LiOH (lithium hydroxide) [P4/nmm] was studied in PET-MAD (a learned potential that was trained on r2SCAN), at its own relaxed structure and not DFT's, where its formation energy from the elements equals -1.65 eV atom⁻¹. Experimentally, it has a formation enthalpy of -487.6 kJ/mol (SnO type, 298 K).
Within HSE06 hybrid DFT, ScAg₂ [I4/mmm] is found to have a formation energy from the elements of -0.29 eV atom⁻¹.
Ba₆SbB₃S₁₂ [P2₁/c] was studied in BLYP (remark: it relaxed far from the starting structure), where its formation energy from the elements equals -1.49 eV atom⁻¹.
NaYbS₂ [R-3m] was studied in B3LYP, where its formation energy from the elements equals -1.86 eV atom⁻¹.
Mn₂SiO₄ (manganese orthosilicate) [Pnma] was studied in HSE06 hybrid DFT, where its formation energy from the elements equals -2.40 eV atom⁻¹. When it is measured, the formation enthalpy is -1730.5 kJ/mol (298 K).
Within vdW-DF2, chalcopyrite magnesium silicon phosphide is found to have a formation energy from the elements of -0.54 eV atom⁻¹.
Within DFT (PBEsol), Cr₃B₄ [Immm] is found to have a formation energy from the elements of -0.51 eV atom⁻¹. As measured, it has a formation enthalpy of -281.2 kJ/mol (orthorhombic, 298 K).
Within DFT (PBE), BaV2O5(SeO3) [Pnma] is found to have a formation energy from the elements of -2.15 eV atom⁻¹.
Within r2SCAN meta-GGA, tetragonal scheelite bismuth vanadate [I4₁/a] is found to have a formation energy from the elements of -2.09 eV atom⁻¹.
hexagonal lanthanum oxysulfide [P-3m1] was studied in rVV10, where its formation energy from the elements equals -3.34 eV atom⁻¹. In experiments on it, the formation enthalpy is -1724 kJ/mol (powder, average of compiled experimental values).
GdRh₂ [Fd-3m] was studied in PET-OMATPES (a learned potential that was trained on r2SCAN), at its own relaxed structure and not DFT's, where its formation energy from the elements equals -0.74 eV atom⁻¹. In the lab, GdRh2 (Fd-3m) shows a formation enthalpy of -196.2 kJ/mol (powder, direct synthesis calorimetry).
β-pyrochlore CsOs₂O₆ was studied in r2SCAN+D3, where its formation energy from the elements equals -1.37 eV atom⁻¹.
Cu2CoSnS4 [I-42m] was studied in BEEF-vdW, where its formation energy from the elements equals -0.34 eV atom⁻¹.
C15 TaV₂ [Fd-3m] was studied in PBE+D3, where its formation energy from the elements equals -0.10 eV atom⁻¹.
Within rev-vdW-DF2, Ba₂V₄Te₃O₁₈ [C2/c] is found to have a formation energy from the elements of -2.23 eV atom⁻¹.
Within HSE06 hybrid DFT, Eu₂O₂(SO₄) (europium oxysulfate) [C2/c] is found to have a formation energy from the elements of -2.44 eV atom⁻¹.
Within vdW-DF-cx, forsterite (magnesium orthosilicate) [Pnma] is found to have a formation energy from the elements of -2.94 eV atom⁻¹. Measurements on it find a formation enthalpy of -2174 kJ/mol (298 K).
Within SCAN, rock-salt yttrium nitride [Fm-3m] is found to have a formation energy from the elements of -1.98 eV atom⁻¹. Experiment gives YN (Fm-3m) a formation enthalpy of -1.55 eV/atom (fcc, 298 K).
pyrochlore Y2Ti2O7 [Fd-3m] was studied in rVV10, where its formation energy from the elements equals -3.57 eV atom⁻¹. Experiment gives it a formation enthalpy of -3870 kJ/mol (powder, 298.15 K, oxide melt solution calorimetry).
Rb₃Sb₂Br₉ [P-3m1] was studied in HSE06 hybrid DFT, where its formation energy from the elements equals -1.23 eV atom⁻¹.
chalcopyrite silver aluminum selenide was studied in DFT-LDA, where its formation energy from the elements equals -0.57 eV atom⁻¹.
Within r2SCAN meta-GGA, K₂ReH₉ (potassium nonahydridorhenate) [P-62m] is found to have a formation energy from the elements of -0.33 eV atom⁻¹.
Within r2SCAN+D4, antifluorite potassium selenide is found to have a formation energy from the elements of -1.28 eV atom⁻¹. Experiment gives it a formation enthalpy of -372.6 kJ/mol.
orthorhombic yttrium barium copper oxide was studied in revPBE+D3, where its formation energy from the elements equals -1.77 eV atom⁻¹. When Ba2YCu3O7 (Pmmm) is measured, the formation enthalpy is -2.12 eV/atom (solution calorimetry).